Simulation summary

Crystal; Space group; System; Method; Remark; Result; experiment
BaBiPO6; #149; -; DFT-PBEsol; -; "single-crystal elastic constant C33 121.0 GPa; single-crystal elastic constant C44 35.45 GPa; Poisson's ratio (Hill) 0.320; polycrystalline P-wave velocity 5.082 km/s; aggregate shear-wave velocity VS 2.615 km/s; ΘD (elastic) 357.3 K"; -
NpCuNO; #129; -; PBEsol+SOC; -; total magnetic moment per atom 0.66 μB per atom; -
Hf3GaC2; #194; -; BEEF-vdW; -; E_f -0.89 eV/atom; -
Cu2HfTe3; #12; uniaxial strain ε = -3.6% along [100]; BEEF-vdW; -; atomic volume 25.3 Å³ per atom; unstrained Cu2HfTe3 (C2/m): volume 24.42 Å³/atom (diffraction)
CdI2-type TiTe2; -; -; rev-vdW-DF2; -; B0 35 GPa; bulk modulus 28.6 GPa (1T, CdI2-type trigonal, powder, high-pressure synchrotron XRD)
Hf2ZrS3Te3; #156; -; r²SCAN+rVV10; -; "lattice parameter along the a axis 3.788 Å; c-axis length 19.15 Å; calculated density 6.472 g/cc; mean distance to the closest neighbouring atom 2.699 Å"; -
Ti6C3S2; C2/m; +2% biaxial strain in the (100) plane; DFT (LDA); -; density of states N(E) averaged over approximately EF ± 0.4 eV 0.548 states/eV per atom; -
NiB2O4; C2/c; spins up-down-up-down; DFT-PBEsol; doubtful; theoretical Eg 1.17 eV; -